First-principles data

InIrO₄ (space group I4₁md) / r²SCAN / K/G 3.20 / longitudinal sound velocity v_L 5.78 km/s / transverse sound velocity 2.71 km/s / average sound speed v_avg 3.05 km/s / T_D 400 K / amorphous limit of the lattice thermal conductivity 1.2 W/(m K)
Sm₂Cu₂In (space group P4/mbm) / r²SCAN (remark: metallic, and in good metals electrons carry most of the heat) / K/G 2.68 / longitudinal sound velocity v_L 3.65 km/s / transverse sound velocity 1.82 km/s / average sound speed v_avg 2.05 km/s / T_D 217 K / amorphous limit of the lattice thermal conductivity 0.52 W/(m K)
barium copper sulfur fluoride (space group P4/nmm) / r²SCAN / K/G 2.19 / longitudinal sound velocity v_L 4.42 km/s / transverse sound velocity 2.36 km/s / average sound speed v_avg 2.63 km/s / T_D 294 K / amorphous limit of the lattice thermal conductivity 0.71 W/(m K)
VCrP2 (space group Pmc21) / r²SCAN (remark: metallic, and in good metals electrons carry most of the heat) / K/G 1.03 / longitudinal sound velocity v_L 7.01 km/s / transverse sound velocity 4.56 km/s / average sound speed v_avg 5.00 km/s / T_D 615 K / amorphous limit of the lattice thermal conductivity 1.5 W/(m K)
CrZn6 (space group Fm-3m) / r²SCAN (remark: metallic, and in good metals electrons carry most of the heat) / K/G 1.69 / longitudinal sound velocity v_L 4.65 km/s / transverse sound velocity 2.68 km/s / average sound speed v_avg 2.97 km/s / T_D 357 K / amorphous limit of the lattice thermal conductivity 0.90 W/(m K)
Cr4OF11 (space group P1) / r²SCAN+U / K/G 0.99 / longitudinal sound velocity v_L 5.49 km/s / transverse sound velocity 3.60 km/s / average sound speed v_avg 3.94 km/s / T_D 521 K / amorphous limit of the lattice thermal conductivity 1.4 W/(m K)
Ni3Zn2Si (space group Cmmm) / r²SCAN (remark: metallic, and in good metals electrons carry most of the heat) / K/G 3.79 / longitudinal sound velocity v_L 5.39 km/s / transverse sound velocity 2.38 km/s / average sound speed v_avg 2.69 km/s / T_D 356 K / amorphous limit of the lattice thermal conductivity 1.1 W/(m K)
MoTeSe (space group R3m) / r²SCAN+rVV10 / K/G 1.43 / longitudinal sound velocity v_L 3.46 km/s / transverse sound velocity 2.08 km/s / average sound speed v_avg 2.30 km/s / T_D 241 K / amorphous limit of the lattice thermal conductivity 0.52 W/(m K)
ordered GeTe₀.₈₇₅Se₀.₁₂₅ (space group R3m) / r²SCAN+rVV10 / K/G 1.33 / longitudinal sound velocity v_L 3.49 km/s / transverse sound velocity 2.14 km/s / average sound speed v_avg 2.36 km/s / T_D 235 K / amorphous limit of the lattice thermal conductivity 0.48 W/(m K)
YAu₂ZnGa₂ (space group P3̄m1) / r²SCAN (remark: metallic, and in good metals electrons carry most of the heat) / K/G 4.79 / longitudinal sound velocity v_L 3.56 km/s / transverse sound velocity 1.44 km/s / average sound speed v_avg 1.63 km/s / T_D 183 K / amorphous limit of the lattice thermal conductivity 0.51 W/(m K)
La₂RuRh₃Sb₄ (space group P4̄m2) / r²SCAN (remark: metallic, and in good metals electrons carry most of the heat) / K/G 2.71 / longitudinal sound velocity v_L 4.58 km/s / transverse sound velocity 2.28 km/s / average sound speed v_avg 2.55 km/s / T_D 273 K / amorphous limit of the lattice thermal conductivity 0.65 W/(m K)
Ba₈In₆O₁₇ (space group C2/m) / r²SCAN / K/G 2.35 / longitudinal sound velocity v_L 4.67 km/s / transverse sound velocity 2.44 km/s / average sound speed v_avg 2.73 km/s / T_D 311 K / amorphous limit of the lattice thermal conductivity 0.78 W/(m K)
Ni7Si (space group Fm-3m) / r²SCAN (remark: metallic, and in good metals electrons carry most of the heat) / K/G 2.14 / longitudinal sound velocity v_L 6.47 km/s / transverse sound velocity 3.47 km/s / average sound speed v_avg 3.88 km/s / T_D 527 K / amorphous limit of the lattice thermal conductivity 1.6 W/(m K)
TiNb3Mo4 (space group Pmmm) / r²SCAN (remark: metallic, and in good metals electrons carry most of the heat) / K/G 3.90 / longitudinal sound velocity v_L 5.63 km/s / transverse sound velocity 2.46 km/s / average sound speed v_avg 2.78 km/s / T_D 325 K / amorphous limit of the lattice thermal conductivity 0.91 W/(m K)
magnesium antimonide (space group P3̄m1) / r²SCAN+rVV10 / K/G 2.29 / longitudinal sound velocity v_L 4.30 km/s / transverse sound velocity 2.26 km/s / average sound speed v_avg 2.53 km/s / T_D 254 K / amorphous limit of the lattice thermal conductivity 0.56 W/(m K); vs measured: longitudinal speed of sound 3.79 km/s, transverse speed of sound 1.98 km/s, Debye temperature 241 K (single crystal, calorimetric, T^3 term of low-temperature heat capacity)
Pd₉SnSb₂ (space group P4/mmm) / r²SCAN (remark: metallic, and in good metals electrons carry most of the heat) / K/G 3.34 / longitudinal sound velocity v_L 4.46 km/s / transverse sound velocity 2.07 km/s / average sound speed v_avg 2.33 km/s / T_D 274 K / amorphous limit of the lattice thermal conductivity 0.75 W/(m K)